TaTiB2 (space group R-3m)
functional: MACE-MPA-0 (machine-learned potential)
formation enthalpy: -0.5 eV/atom

Sr2ZrTiO6 (space group Amm2)
functional: PBE
conduction-band effective mass: 0.69 m_e

BaCuF4 (space group Cmc2_1), +1% uniaxial strain along [100]
functional: PET-OMat-S (machine-learned potential)
strain energy per atom: 0.120 meV atom⁻¹
uniaxial stress (tension positive): 0.255 GPa

palladium (space group Fm-3m)
functional: EAM (force field)
bulk modulus K: 196 GPa
observed: bulk modulus 195.4 GPa (0 K, low-temperature limit)